Calculated properties

According to optB86b-vdW, orthorhombic PtK4Te4 (Pmmm) has a volume per atom of 34.4 A^3/atom. At the r2SCAN+U level, cubic CaMgO2 (calcium magnesium dioxide) (Fd-3m) shows a volume per atom of 11.5 A^3/atom. At the DFT-PBE level, rhombohedral SnBaPo2 (R-3m) shows a volume per atom of 41.2 A^3/atom. At the r2SCAN+rVV10 level, monoclinic SrBeO4H4 (Cc) shows a volume per atom of 8.6 A^3/atom. As measured, SrBeO4H4 (I41/acd) has a volume of 9.79 Å³/atom (293 K, diffraction). According to DFT-PBE, orthorhombic CoMnGe (Pnma) has a volume per atom of 13.0 A^3/atom. According to DFT-r2SCAN, orthorhombic Mo2BC (molybdenum boron carbide) (Cmcm) (no spin) has a volume per atom of 10.3 A^3/atom. According to DFT-r2SCAN, brownmillerite Co2Sr2O5 (Ima2) has a volume per atom of 13.0 A^3/atom. In experiments on it, the volume is 13.36 Å³/atom (diffraction). According to PBE+U, trigonal Fe2Tl3Cl9 (P-3m1) has a volume per atom of 26.9 A^3/atom. According to DFT-r2SCAN, trigonal Pa2BaO6 (P-3m1) has a volume per atom of 14.8 A^3/atom. According to DFT-HSE06, monoclinic CdB2O4 (cadmium metaborate) (C2/c) has a volume per atom of 10.8 A^3/atom. According to DFT-r2SCAN, orthorhombic LiSbS2 (Pna2_1) has a volume per atom of 21.9 A^3/atom. At the optB86b-vdW level, TlH2PO4 (P1) shows a volume per atom of 13.5 A^3/atom. Experimentally, TlH2PO4 (P21/c) has a volume of 13.16 Å³/atom (diffraction). At the DFT-r2SCAN level, LiCaBO3 (P63/m) shows a volume per atom of 11.4 A^3/atom. In the lab, LiCaBO3 (Pbca) shows a volume of 10.30 Å³/atom (diffraction). At the DFT-r2SCAN level, trigonal HgSc4F2 (P-3m1) shows a volume per atom of 19.6 A^3/atom. According to DFT-PBE, hexagonal Ga3Sc2Y3 (P6_3/mcm) has a volume per atom of 24.0 A^3/atom. At the r2SCAN+U+rVV10 level, monoclinic ThCoI6 (C2) shows a volume per atom of 40.2 A^3/atom. At the DFT-PBE level, trigonal VCrLiF6 (P-31c) shows a volume per atom of 11.1 A^3/atom. According to r2SCANh, Li3GaP2 (Cmce) has a volume per atom of 16.3 A^3/atom. At the DFT-r2SCAN level, NpWB4 (Pbam) shows a volume per atom of 10.8 A^3/atom. According to r2SCAN+rVV10, hexagonal ZnCsSb (P6_3/mmc) has a volume per atom of 35.6 A^3/atom. At the r2SCAN+rVV10 level, layered antiperovskite Na4OI2 shows a volume per atom of 23.9 A^3/atom. Experiment gives it a volume of 24.67 Å³/atom (diffraction). According to DFT-r2SCAN, orthorhombic PtCoV (Imm2) has a volume per atom of 13.1 A^3/atom. According to DFT-PBE, cubic ZnCo3 (Pm-3m) has a volume per atom of 11.6 A^3/atom. At the DFT-r2SCAN level, orthorhombic Pt5Mg3O12 (Immm) shows a volume per atom of 11.1 A^3/atom.